Calculated properties

SevenNet-l3i5 (machine-learned potential) gives Au3Zn (Pm-3m) (remark: without LO-TO splitting) an ω_max(Γ) of 128 cm⁻¹.
DFT (PBE) predicts that tetragonal sodium iron arsenide (P4/nmm) (under uniaxial strain of +1% in the [001] direction) (remark: doubtful; without LO-TO splitting) has an ω_max(Γ) of 297 cm⁻¹. Experimentally, unstrained NaFeAs (P4/nmm) has a highest zone-centre phonon of 281 cm⁻¹ (single crystal, polarised Raman scattering).